DFT results

## Ti3Co5B2 (P4/mbm)
r²SCAN results
volume: 10.8 Å³ per atom
experimental value: volume = 10.95 Å³/atom (diffraction)

## Al2GeS (I-42d)
r²SCAN results
volume: 21.9 Å³ per atom

## CsNiO2 (C2/c)
r²SCAN results
volume: 20.2 Å³ per atom

## PdIn2GeTe5 (P31m)
r2SCAN+rVV10 results
volume: 31.1 Å³ per atom

## YRu2O6 (Pbcn)
r²SCAN results
volume: 11.5 Å³ per atom

## In3O5 (P-1)
r²SCAN results
volume: 13.4 Å³ per atom

## Fe8SiB15 (P1), no spin
r²SCAN results
volume: 7.4 Å³ per atom

## LuMnCoSi2 (P4/nmm)
GGA-PBEsol results
volume: 14.2 Å³ per atom